Computed values

alpha-Zr in P63/mmc, (0001) surface, 10.2 Å film / RPBE / vacuum work function: 4.02 eV [measured: Zr (P63/mmc): work function 4 eV]
In2Bi in P63/mmc, (10-10) surface, 9.5 Å film / DFT-PBE / vacuum work function: 3.89 eV
LiNiP, slab model of the (100) surface, ~8 Å thick, indexed on the ordered crystal's axes, outermost Li replaced by Ag / DFT-PBE / vacuum work function: 4.93 eV
(001) CoPt surface in C2/m, 8.8 Å slab / DFT-PBEsol / vacuum work function: 5.36 eV
(001) bcc Fe surface, 17.0 Å slab / DFT-PBEsol / vacuum work function: 4.01 eV [measured: work function 4.67 eV ((001) face)]
TaNbN2 in P-6m2, (11-20) surface, 8.9 Å film / DFT-PBE / vacuum work function: 3.97 eV
(010) FeB-type YNi surface, 6.1 Å slab / DFT-PBEsol / vacuum work function: 3.55 eV
FeSb2 in Pnnm, (010) surface, 16.3 Å film / WC / vacuum work function: 4.70 eV
orthorhombic PtSi in Pnma, (010) surface, 3.6 Å film / r²SCAN+SOC / vacuum work function: 5.15 eV [measured: PtSi (Pnma): work function 4.97 eV]
(110) Ni3Sn2Bi2 surface in C2/m, 11.6 Å slab / DFT (r2SCAN) / vacuum work function: 4.38 eV
MoP in P-6m2, (11-20) surface, 6.5 Å film / DFT-PBE / vacuum work function: 4.55 eV
(100) NiZnGa4 surface in C2/m, 6.7 Å slab / DFT (LDA) / vacuum work function: 4.46 eV
(0001) KMo3Te3 surface in P6_3/m, 6.8 Å slab / DFT-PBEsol / vacuum work function: 4.19 eV
Ni in Fm-3m, (110) surface, 9.8 Å film / DFT-PBEsol / vacuum work function: 4.60 eV [measured: work function 5.04 eV (fcc, single crystal, (110) face, photoemission)]
(100) Ag2NiSn surface in Pmn2_1, 4.6 Å slab / DFT-PBEsol / vacuum work function: 4.42 eV
(11-20) WSiC2 surface in R3m, 9.3 Å slab / DFT-PBEsol / vacuum work function: 4.73 eV
(110) fluorite-type CoSi2 surface in Fm-3m, 7.6 Å slab / DFT-PBE / vacuum work function: 4.96 eV [measured: CoSi2 (Fm-3m): work function 4.62 eV (polycrystal)]
AlN, Si incorporated on the Al sublattice in a sheet, 1 in every 16 substituted / DFT (LDA) (remark: doubtful: the k-mesh, or the interpolation on it, may be too coarse) / vacuum work function: 2.66 eV
NiZnSe2 in R-3m, (11-20) surface, 7.2 Å film / DFT (r2SCAN) / vacuum work function: 4.76 eV
(110) VNiSi surface in F-43m, 3.9 Å slab / WC / vacuum work function: 4.27 eV
LiBi in P4/mmm, (110) surface, 9.4 Å film / DFT (LDA) / vacuum work function: 3.82 eV
(110) rutile IrO2 surface, 6.4 Å slab / RPBE / vacuum work function: 5.96 eV
C in R-3m, 2D form, layer count 3 / r²SCAN+rVV10 / vacuum work function: 4.36 eV [measured: C (graphene, P63/mmc): work function 4.31 eV (monolayer, film, 300 K, scanning Kelvin probe microscopy with gold-calibrated tip)]
MoTe2, Sb substituting for Te in a sheet, 12.5% Sb / PW91 (remark: doubtful) / vacuum work function: 4.92 eV
(001) Ta4N5 surface in I4/m, 8.5 Å slab / DFT-PBEsol / vacuum work function: 3.11 eV
WPb2 in P6222, (0001) surface, 5.0 Å film / DFT-PBEsol / vacuum work function: 4.11 eV
(11-20) ZrMoN2 surface in P-6m2, 4.5 Å slab / DFT-PBEsol / vacuum work function: 3.56 eV
NbMoSe4 in Pmmn, sheet, 1 layer / PBE+D3(BJ) / vacuum work function: 5.44 eV
(001) Ta2VC3 surface in Immm, 4.7 Å slab / DFT-PBE / vacuum work function: 4.21 eV
(110) Al surface, 5.7 Å slab / DFT-PBEsol / vacuum work function: 4.15 eV [measured: work function 4.28 eV (fcc, (110) face)]
TaSe2 in P63/mmc, sheet, 4 layers / PBE+D3(BJ) / vacuum work function: 5.42 eV [measured: TaSe2 (P63/mmc): work function 5.5 eV (film, 4 layers, in-situ ultraviolet photoemission)]
(11-20) CoAl2 surface in P-3m1, 6.9 Å slab / AM05 / vacuum work function: 3.88 eV